Computed values

| Compound | Space group | Theory | Atomic volume [A^3/atom] | lab value |
|---|---|---|---|---|
| HgAl2S4 | I-4 | r2SCAN meta-GGA | 22.8 | volume 22.07 Å³/atom (diffraction) |
| YbAg2Si2 | I4/mmm | r2SCAN meta-GGA | 18.5 | - |
| cubic gold indium chromium sulfide (AuInCr4S8) | F-43m | r2SCAN meta-GGA | 19.0 | - |
| BaCa2RhO5 | Immm | r2SCAN meta-GGA | 13.8 | - |
| tetragonal barium copper selenide (BaCu2Se2) | I4/mmm | r2SCAN meta-GGA | 21.5 | volume 21.52 Å³/atom (diffraction) |
| monoclinic silver tin fluoride (AgSnF5) | C2/c | r2SCAN meta-GGA | 16.5 | - |
| tetragonal cuprous sulfide | P4_32_12 | r2SCAN meta-GGA | 14.6 | volume 15.02 Å³/atom (diffraction) |
| cubic lithium tetrafluoroantimonate | P2_13 | r2SCAN meta-GGA | 13.4 | - |
| cubic lanthanum scandium oxide (La3Sc5O12) | Ia-3d | r2SCAN meta-GGA | 14.2 | - |
| Cu3(TeO3)2Br2 | C2/m | r2SCAN+rVV10 | 17.3 | volume 17.61 Å³/atom (diffraction) |
| monoclinic strontium chromate | - | r2SCAN meta-GGA | 14.3 | volume 14.26 Å³/atom (diffraction) |
| double perovskite IrCoLa2O6 | - | r2SCAN+U | 12.6 | - |